| crystal | symmetry | case | theory | remark | result | experimental value |
|---|---|---|---|---|---|---|
| Fe3Co5Pd2 | P3m1 | - | DFT-PBEsol | - | formation energy 0.1 eV per atom | - |
| C6H18Cl4P2Si | P21/c | under 1 GPa | r2SCAN+D3(BJ) | - | volume 10 Å³/atom | C6H18Cl4P2Si (P21/c) at ambient pressure: volume = 11.17 Å³/atom (120 K, diffraction) |
| Rh2RuAl4 | R3m | -1% (0001) biaxial strain | r2SCAN+rVV10 | - | total energy per atom referenced to zero strain 3.063 meV/atom; ⟨σ_∥⟩ (tension positive) -3.601 GPa | - |
| Y2Ge2O7 | C2/c | - | DFT-PBEsol | - | volume 14 Å³/atom | Y2Ge2O7 (P43212): volume = 13.01 Å³/atom (295 K, diffraction) |
| Ta3Ir2PdGaAlIn | Pm | +0.75% uniaxial strain along [001] | DFT-r2SCAN | - | near-Fermi-level density of states (DOS, window half-width ≈ 0.2 eV) 0.429 states/eV per atom; total energy per atom referenced to zero strain 0.558 meV/atom; uniaxial tensile stress (negative in compression) 1.595 GPa | - |
| HfTe2 | P63mc | +0.8% (0001) biaxial strain | WC | - | near-Fermi-level density of states (DOS, window half-width ≈ 0.2 eV) 0.269 states/eV per atom | - |
| CuGaSe2 | Ibam | - | r2SCAN+D3(BJ) | - | formation energy -0.4 eV per atom | CuGaSe2 (I-42d): formation enthalpy = -316.6 kJ/mol |
| BaSrCaFeSe6 | P42/mmc | - | DFT-HSE06 | - | magnetization M 0.2 μB per atom | - |
| Hf3PdNi2 | P4/mmm | - | DFT-HSE06 | - | lowest zone-centre optic mode frequency (negative when imaginary) 38.71 cm⁻¹ | - |
| CdPb3Zn4Se8 | P3m1 | - | DFT-r2SCAN | - | volume 29 Å³/atom | - |
| V2WMo2 | R-3m | - | DFT-PBEsol | - | elastic stiffness coefficient c33 360.9 GPa; elastic stiffness coefficient c44 121.9 GPa; VRH Poisson's ratio 0.326; aggregate compressional wave velocity V_P 5.961 km s⁻¹; transverse sound velocity v_t of the polycrystalline aggregate 3.032 km s⁻¹; Debye temperature Θ_D from the average sound velocity 416.0 K | - |
| BaSe2Mo2O11 | Cmc21 | - | DFT-PBEsol | - | a-axis lattice constant 15.90 Å; unit-cell edge length b 7.909 Å; c-axis lattice parameter 7.796 Å; density ρ 4.494 g cm⁻³; mean nearest-neighbor separation 1.797 Å; shortest Mo–neighbor distance in the first coordination shell 1.720 Å | a = 15.883, b = 7.887, c = 7.78 Å (single crystal, single-crystal diffraction, on the paper's own axes) |
| La2Cr2CSi2 | I4/mmm | under 4 GPa | DFT-r2SCAN | - | a-axis lattice constant 3.981 Å; c-axis lattice parameter 15.45 Å; density ρ 6.103 g cm⁻³; mean nearest-neighbor separation 2.283 Å; shortest La–neighbor distance in the first coordination shell 2.537 Å; longest La–neighbour distance in the first coordination sphere 2.537 Å | - |
| WCu3 | Fm-3m | -3.6% (001) biaxial strain | DFT-PBEsol | doubtful: the average over energy may be far from the value at the Fermi level itself, and can even change the other way | near-Fermi-level density of states (DOS, window half-width ≈ 0.2 eV) 0.577 states/eV per atom | - |
| In4AlAs2Sb3 | Imm2 | - | DFT-PBEsol | - | Debye temperature Θ_D from the average sound velocity 221.9 K | - |
| CoReAs2 | P63/mmc | - | DFT-HSE06 | - | elastic stiffness coefficient c33 294.1 GPa; elastic stiffness coefficient c44 151.7 GPa; VRH Poisson's ratio 0.350 | - |